Computed values

HISS gives the neutral point defect N_i in AgSb3 [R-3m, No. 166] (supercell size: 52 atoms) a D(E) averaged from about 0.4 eV below to about 0.4 eV above EF of 0.394 states/eV per atom.
HISS predicts that the neutral point defect S_Br in a sheet of ZrS2Br2 (supercell size: 30 atoms) (remark: doubtful) has a calculated maximum gap around the Fermi energy of 1.447 eV.
HSE06 predicts that the (11-20) surface of BaVRuO6 [P312] (7.7 Å film) (remark: not the ground state) has a total magnetic moment per atom of 0.1 μB/atom.
r2SCAN+D3(BJ)-ATM gives GaAl2As2Sb [Imm2] a ΔEf of -0.4 eV per atom.
HSE06 gives Nb2Si [I4/mcm] a calculated bandgap of 0.0 eV.
r2SCAN+D3(BJ) gives PtHfS4 [C2/m, No. 12] a ΔEf of -1.2 eV per atom.
PET-OMat-S (machine-learned potential) gives Ni3Pd2RuGeSi2 [Amm2, No. 38] a shear sound speed (polycrystalline) of 2.700 km s⁻¹ and a ΘD (elastic) of 385.4 K.
HSE06 gives S substituting for Se (6-fold site) in BaMnZnSe3 [Cmcm] (1 in 18) (remark: not the ground state) a calculated maximum gap around the Fermi energy of 2.062 eV, a calculated electronic gap between occupied and empty levels of 2.062 eV, a net spin magnetic moment per cell of 30 μ_B and a maximum atom-resolved spin moment of 4.661 μ_B.
M05 predicts that the neutral point defect As_Al in ordered In0.75Al0.25As0.5Sb0.5 [Fmm2, No. 42] (supercell size: 32 atoms) has a calculated maximum gap around the Fermi energy of 0.797 eV and a calculated electronic gap between occupied and empty levels of 0.797 eV.
r²SCAN predicts that the point defect Ge_Si (9-fold site) in Ir2TaZrSi2 [P2_1/m, No. 11] (on 1 of 8 sublattice sites) has an a-axis length of 6.487 Å, a lattice constant b of 3.887 Å, a length of lattice vector c of 7.339 Å, an avg. dopant–NN distance (9 neighbors) of 2.650 Å and a volumetric strain based on volume per atom of 0.663 %.
r2SCAN+rVV10 gives Pd3S2 [R32] (remark: doubtful: it includes the strain energy of another functional's geometry) a ΔEf of -0.3 eV per atom.
PBEsol gives the (11-20) InKO2 surface [P6_3/mmc, No. 194] (6.6 Å thin film) a surface energy γ of 0.8 J/m^2.
In the lab, undoped CaF2 (Fm-3m) shows a band gap of 12.0 eV. DSH gives the point defect Ti_Ca in calcium fluoride [Pnma, No. 62] (on 1 of 8 sublattice sites) (remark: doubtful) a calculated maximum gap around the Fermi energy of 6.793 eV.
HISS gives the point defect Zr_La in HfLa2O5 [Cmcm, No. 63] (on 1 of 8 sublattice sites) a calculated maximum gap around the Fermi energy of 4.665 eV, a calculated electronic gap between occupied and empty levels of 0.855 eV, a net spin magnetic moment per cell of 1 μ_B and a maximum atom-resolved spin moment of 0.031 μ_B.
PBEsol predicts that the (110) SrSiAs2 surface [I-42d, No. 122] (5.0 Å thin film) has an ionization potential of 4.4 eV.
LDA gives the (001) ZnRuO4 surface [P2/c, No. 13] (10.0 Å thin film) a work function Φ of 6.4 eV.
r²SCAN gives Al4Ga3CuCa2 [P-4m2, No. 115] a D(E) averaged from about 0.4 eV below to about 0.4 eV above EF of 0.248 states/eV per atom.
N12-SX gives the (110) Cd2OTe surface [I-42d, No. 122] (6.1 Å thin film) (remark: doubtful: this k-mesh is coarse for a metal) an ionization potential of 5.5 eV.
HSE06 predicts that the neutral point defect O_i in MoVTi6C4 [R3m, No. 160] (24-atom cell, chemical potentials of the pure elements) (remark: doubtful: it includes the strain energy of another functional's geometry) has an E_f of -5.8 eV.
HSE06 predicts that the neutral point defect Ga_P (site 4 of 7) in Al2Ga4InP7 [R3m, No. 160] (supercell size: 42 atoms) (remark: doubtful: the moment doesn't fit the electron count, so bands are partly filled on this k-mesh) has a calculated maximum gap around the Fermi energy of 0.913 eV, a calculated electronic gap between occupied and empty levels of 0.000 eV, a net spin magnetic moment per cell of 1 μ_B and a maximum atom-resolved spin moment of 0.153 μ_B.
r²SCAN gives Co16Ti15Lu [Fm-3m, No. 225] a D(E) averaged from about 0.4 eV below to about 0.4 eV above EF of 0.595 states/eV per atom, a near-EF spin polarization of 60.44 % and a maximum atom-resolved spin moment of 1.414 μ_B.
LDA gives the point defect Sc_Ca in calcium tungsten oxide [I4_1/a, No. 88] (on 1 of 8 sublattice sites) a calculated maximum gap around the Fermi energy of 3.755 eV and a calculated electronic gap between occupied and empty levels of 0.000 eV.
optB88-vdW gives MgSr2Ba [P4mm, No. 99] a D(E) averaged from about 0.4 eV below to about 0.4 eV above EF of 1.236 states/eV per atom.
PBEsol gives the point defect Pb_Si in Mn4V3Si [R-3m, No. 166] (on 1 of 4 sublattice sites) a substitution energy of 4.2 eV.
PBEsol predicts that the (10-10) Ni3Pd surface [R-3m, No. 166] (3.7 Å thin film) has a D(E) averaged from about 0.2 eV below to about 0.2 eV above EF of 1.881 states/eV per atom, a near-EF spin polarization of -74.73 % and a maximum atom-resolved spin moment of 0.883 μ_B.
OFR2 predicts that KRbPt2F12 [R-3m] has a D(E) averaged from about 0.4 eV below to about 0.4 eV above EF of 0.921 states/eV per atom.
r2SCAN+SOC predicts that the (001) Zn2PdBa surface [Cmcm, No. 63] (7.6 Å thin film) has a work function Φ of 3.5 eV.
r²SCAN predicts that the neutral point defect Co_V in Ga3Co2V [P4/mmm, No. 123] (supercell size: 24 atoms) (remark: doubtful) has a greatest distance moved by any host atom of 0.051 Å.
PBEsol+D3(BJ) predicts that an ultrathin sheet of ordered Sn0.75Ge0.25S0.25Se1.75 [Cm, No. 8] (1L nanosheet) has a calculated minimum vertical band gap of 0.660 eV.
optB88-vdW predicts that a (001)-oriented film of Zn3Y (film thickness ~10 Å) has a work function Φ of 3.5 eV.
HISS gives the (010) Zr3C2O surface [C2/m, No. 12] (4.9 Å thin film) a work function Φ of 2.7 eV.
PBEsol predicts that the (001) AgRhSr4 surface [C2/c, No. 15] (11.5 Å thin film) has a calculated bandgap of 0.0 eV.